We ran r2SCAN on D022 niobium trialuminide and found that its V/N is 15.8 A^3/atom.
When the GaAl₂PAs₂(112̄0) surface (P3m1, trigonal) (slab thickness = 4.0 Å) is calculated with HSE06@PBE, the E_vac − E_CBM is 3.42 eV.
We ran PBE on the YScInN₃(100) surface (Imm2, orthorhombic) (slab thickness = 10.0 Å) (remark: doubtful: the gap is so narrow that the bands may be crossed or inverted) and found that its theoretical bandgap energy is 0.03 eV.
When TiCoNiSi₆ (P3m1, trigonal) is calculated with PBE, the density of electronic states g(E) within roughly 0.4 eV on either side of the Fermi level is 0.292 states/eV per atom, the Voigt–Reuss–Hill shear modulus is 75.32 GPa, the Young's modulus (Voigt–Reuss–Hill average) is 192.2 GPa, the elastic stiffness c11 is 230.8 GPa, the elastic stiffness c12 is 115.2 GPa and the elastic stiffness c13 is 77.01 GPa.
When divanadium hydride (I4₁/amd, tetragonal) is calculated with PBE, the density of electronic states g(E) within roughly 0.4 eV on either side of the Fermi level is 0.694 states/eV per atom.
When substitutional silicon on the antimony site in a sheet of antimony telluride (x_Si = 5.56%) is calculated with PBE (remark: doubtful), the cell spin magnetic moment is 0.500 μ_B and the largest on-site spin moment is 0.057 μ_B.
When the PbSn₄Se₅(110) surface (I4/mmm, tetragonal) (slab thickness = 6.0 Å) is calculated with PBE, the E_vac − E_CBM is 3.32 eV.
We ran MACE-MPA-0 (machine-learned potential) on Ta₂NbN₅ (Cmc2₁, orthorhombic) and found that its B0 is 212 GPa.
When substitutional sulfur on the phosphorus site in ordered In₀.₅Al₀.₅P₀.₅As₀.₅ (P3m1, trigonal) (1 in every 9 substituted) is calculated with PBEsol (remark: doubtful), the cell spin magnetic moment is 0.002 μ_B and the largest on-site spin moment is 0.000 μ_B.
When SnPb3SeS3 (Pm-3m) is calculated with PET-MAD-S 1.6 (machine-learned potential), the B0 is 54 GPa.
When Al₃PAs₂ (I4̄m2, tetragonal) is calculated with HSE06@PBE, the theoretical largest Eg near the Fermi energy is 2.112 eV and the theoretical energy gap between occupied and unoccupied states is 2.112 eV.
We ran PW91 on the TiWSi₄(110) surface (F222, orthorhombic) (slab thickness = 8.2 Å) and found that its work function φ is 4.34 eV.
When ordered Ge₀.₅Si₀.₅O₂ (P2₁/c, monoclinic) is calculated with PBEsol, the smallest interatomic separation is 1.759 Å.
When ordered IrAl₀.₅Ga₀.₅ (P4/mmm, tetragonal) is calculated with r2SCAN+rVV10, the V/N is 13.6 A^3/atom.
When HgTe (F-43m) is measured, the electron affinity is 5.5 eV. We ran HSE03 on the wurtzite mercury telluride(101̄0) surface (slab thickness = 8.0 Å) and found that its E_vac − E_CBM is 4.04 eV.
We ran SCC-DFTB (tight binding) on 2H-silver and found that its density of electronic states g(E) within roughly 0.2 eV on either side of the Fermi level is 0.351 states/eV per atom and its average Fermi velocity is 11.25 10⁵ m/s.
When the GST(010) surface (Cm, monoclinic) (slab thickness = 12.0 Å) is calculated with PBEsol, the E_surf is 0.18 J/m2.
When the (10-10) surface of breithauptite (NiSb) (P63/mmc) (13.6 Å film) is calculated with LDA, the E_surf is 1.09 J/m2.
When GaSe (monolayer, P-6m2) is measured, the band gap is 3.5 eV (monolayer, film, scanning tunnelling spectroscopy). We ran PBE+D3 on a two-dimensional (2D) nanosheet of 2H epsilon-gallium selenide (1 layer thick) and found that its theoretical bandgap energy is 2.02 eV.
We ran rev-vdW-DF2 on a two-dimensional (2D) nanosheet of GeBi₂Te₄ (R3̄m, rhombohedral) (1 layer thick) and found that its E_vac − E_CBM is 4.38 eV.
When the (010) surface of Au2O3 (Fdd2) (9.6 Å film) is calculated with PBEsol, the E_vac − E_VBM is 6.54 eV.
We ran PBE on the TaTiRu₂(110) surface (P4/mmm, tetragonal) (slab thickness = 8.7 Å) (remark: doubtful) and found that its density of electronic states g(E) within roughly 0.2 eV on either side of the Fermi level is 0.714 states/eV per atom.
We ran LDA on substitutional barium on the cesium site in ordered Cs₀.₅K₀.₅F (P4/mmm, tetragonal) (1 in every 8 substituted) (remark: doubtful: it includes the strain energy of another functional's geometry) and found that its substitution energy is -0.03 eV.
When a two-dimensional (2D) nanosheet of HfPt₂S₆ is calculated with PBE0@PBE, the E_vac − E_CBM is 4.11 eV.